Simulation summary

Crystal, Symmetry, Case, Theory, Remark, Result, measured
scandium manganese carbide (ScMnC2), P4/nmm, -, HSE, -, computed E_g 0.00 eV, -
Al3AsInSb3, Pmm2, lattice parameters set to InAl3PSb3 values, GGA-PBEsol, -, Debye temperature derived from elastic moduli 266.3 K, -
strontium lutetium iron oxide (Sr2LuFeO6), Fm-3m, +2% equibiaxial strain in (001), mBJ, not the ground state, net spin moment 0.30 Bohr magnetons per atom, -
Dy-Pd-Cu-Au compound DyPdCu3Au, R3m, -, GGA-PBEsol, doubtful, DOS within ~0.2 eV of E_F 1.561 states/eV per atom, -
RbK2Cu3Sb2, R-3m, -, GGA-PBEsol, -, reciprocal of the direction-averaged inverse hole effective mass 0.573 m_e; G_H 12.16 GPa; isotropic Young's modulus in the Voigt–Reuss–Hill (VRH) scheme 30.89 GPa; elastic stiffness coefficient c11 37.75 GPa; elastic stiffness coefficient c12 13.79 GPa, -
Mg-Au-Ga compound MgAu2Ga, P63/mmc, +1% equibiaxial strain in (11-20), r²SCAN, -, cell volume per atom 18.2 Å3/atom, "unstrained MgAu2Ga (P63/mmc): volume = 17.91 Å³/atom (297 K, diffraction)"
nickel chloride (NiCl2), P21/c, -, optPBE-vdW, -, cell volume per atom 21.3 Å3/atom, NiCl2 (R-3m): volume = 20.31 Å³/atom (diffraction)
titanium indium arsenide (Ti4InAs3), P63/mmc, +3% equibiaxial strain in (11-20), HSE, -, DOS within ~0.4 eV of E_F 0.456 states/eV per atom, -